Experiment gives unstrained NbCuO3 (C2/m) a volume of 13.54 Å³/atom (diffraction). When monoclinic NbCuO$_3$ (P2$_1$/c, No. 14) ((100)-plane biaxial strain: +0.8%) is calculated with MACE-MPA-0 (machine-learned potential), the average volume per atom is 12 Å^3/atom.

We ran rMS-RPBEl on HfGa2-type Al$_2$Ti and found that its N(E) within ~0.4 eV of E$_F$ is 0.435 states/eV per atom.

When tetragonal ZnCd$_2$MgTe$_4$ (P-42m, No. 111) is calculated with LDA, the average volume per atom is 31 Å^3/atom.

We ran r2SCAN+D3(BJ)+SOC on trigonal Al$_3$Zn$_2$ (P-3m1, No. 164) and found that its N(E) within ~0.2 eV of E$_F$ is 0.357 states/eV per atom.

We ran PET-OMAD-S (machine-learned potential) on trigonal MgPb$_5$SeTe$_5$ (P3m1, No. 156) and found that its average volume per atom is 31 Å^3/atom.

We ran HSE06 on tetragonal Ti$_4$N$_2$O$_5$ (I4cm, No. 108) (cell parameters taken from Zr$_4$N$_2$O$_5$) and found that its calculated band-gap energy is 2.7 eV.

When SrCaFeN2 (C2/m) (-2.25% uniaxial strain along [100]) is calculated with PBEsol, the net spin moment is 0.0 μB/atom.

When trigonal NbTi$_3$Se$_8$ (P-3m1, No. 164) is calculated with rev-vdW-DF2, the N(E) within ~0.4 eV of E$_F$ is 0.440 states/eV per atom.

When Sc3CrN4 (P2/c) is calculated with PBEsol (remark: not the ground state), the E$_{form}$ is -1.7 eV per atom.

We ran EAM (force field) on monoclinic Ni$_3$PdCo$_2$ (P2/m, No. 10) and found that its isotropic shear modulus μ (Hill approximation) is 61.81 GPa, its aggregate Young's modulus Y (VRH) is 165.2 GPa, its Voigt-Reuss-Hill Poisson ratio ν$_{VRH}$ is 0.337, its longitudinal wave speed c$_L$ in a polycrystal is 5.161 km s⁻¹, its polycrystalline transverse sound velocity is 2.561 km s⁻¹ and its Debye temperature Θ$_D$ from the average sound velocity is 376.3 K.

We ran HSE06 on rhombohedral WCrN$_2$ (R3m, No. 160) (++− spin pattern) and found that its largest local magnetic moment (spin contribution) is 3.253 μ_B.

When a sheet of WMoO6 is calculated with HSE06, the conduction-band effective mass is 0.54 mₑ.

When monoclinic PtTaSe$_3$Te (Cm, No. 8) is calculated with HSE06+D3(BJ), the N(E) within ~0.2 eV of E$_F$ is 0.426 states/eV per atom.

We ran PBEsol on monoclinic Nb$_5$Ti$_2$ (C2/m, No. 12) (cell parameters taken from Ti$_2$Mo$_5$) and found that its N(E) within ~0.2 eV of E$_F$ is 1.512 states/eV per atom.

When monoclinic Ni$_2$Co (C2/m, No. 12) (-3% [010] uniaxial strain) is calculated with PBEsol, the longest Ni–neighbour distance in the first coordination sphere is 2.505 angstrom and the mean lateral strain ε$_{lat}$ is 1.165 %.

We ran r2SCAN on B2 AlFe and found that its net spin moment is 0.4 μB/atom.